Calculated properties

We ran r²SCAN on AgNiAl<sub>3</sub> in P3m1 and found that its D(E) averaged from about 0.2 eV below to about 0.2 eV above E<sub>F</sub> is 0.186 states/eV per atom.

When ZrV<sub>4</sub>N<sub>5</sub> in Immm is calculated with revTPSS, the calculated bandgap energy is 0.00 eV.

When ordered NaTa<sub>0.5</sub>Nb<sub>0.5</sub>O<sub>3</sub> in Fm-3m is calculated with MACE-MPA-0 (machine-learned potential) (remark: without LO-TO splitting), the highest phonon wavenumber at q = 0 (without LO–TO splitting) is 932 cm-1.

When BAlAs<sub>2</sub> in P3m1 is calculated with GGA-PBE, the V/N is 18.6 A^3/atom.

We ran r²SCAN on rhombohedral BaTiO<sub>3</sub> (-1.5% uniaxial strain along [0001]) and found that its strain energy per atom is 2.240 meV per atom and its σ (uniaxial, tension positive) is -3.741 GPa.

We ran GGA-PBE on CoNi<sub>2</sub>Cu<sub>2</sub> in R3m (-0.5% biaxial strain in the (0001) plane) and found that its total magnetic moment per atom is 0.46 Bohr magnetons per atom.

We ran RPBE on an atomically thin sheet of Sn<sub>2</sub>SO (-2% biaxial strain in its plane) and found that its calculated bandgap energy is 1.40 eV.

When Fe<sub>2</sub>Pt<sub>3</sub> in I4/mmm is calculated with GGA-PBE, the D(E) averaged from about 0.2 eV below to about 0.2 eV above E<sub>F</sub> is 0.681 states/eV per atom and the largest atomic spin magnetic moment is 2.972 μ_B.

When double perovskite Sr<sub>2</sub>AlSbO<sub>6</sub> is calculated with GGA-PBEsol, the calculated bandgap energy is 1.79 eV.

Experimentally, unstrained Pb4SnSe4Te (alloy, Fm-3m) has a band gap of 0.14 eV (300 K, handbook value). We ran r2SCAN+rVV10 on Pb<sub>4</sub>SnSe<sub>4</sub>Te in R3m (-2.25% biaxial strain in the (0001) plane) (remark: doubtful: the gap is so narrow that the bands may be crossed or inverted) and found that its calculated direct band gap is 0.370 eV.

We ran PET-MAD-S 1.6 (machine-learned potential) on ordered CdS<sub>0.4</sub>Se<sub>0.4</sub>Te<sub>0.2</sub> in I-4m2 (+1.5% biaxial strain in the (100) plane) and found that its V/N is 29.0 A^3/atom.

When FeCoSn<sub>2</sub> in P6/mmm (+1.2% biaxial strain in the (0001) plane) is calculated with GGA-PBE, the strain perpendicular to the (0001) plane is -0.553 %.

We ran mBJ on ordered PbS<sub>0.5</sub>Te<sub>0.5</sub> in P4/nmm (at 1.5 GPa) and found that its calculated direct band gap is 0.736 eV.

When ordered Ta<sub>0.25</sub>Nb<sub>0.75</sub>O<sub>2</sub> in Pmmm (+1.5% biaxial strain in the (001) plane) is calculated with GGA-PBEsol, the V/N is 11.9 A^3/atom.

When GaAl<sub>2</sub>BP<sub>4</sub> in Pm is calculated with GGA-PBE, the V/N is 18.4 A^3/atom.

We ran MACE-MPA-0 (machine-learned potential) on TiMo2SnS8 in C2/m and found that its enthalpy of formation is -0.67 eV atom⁻¹.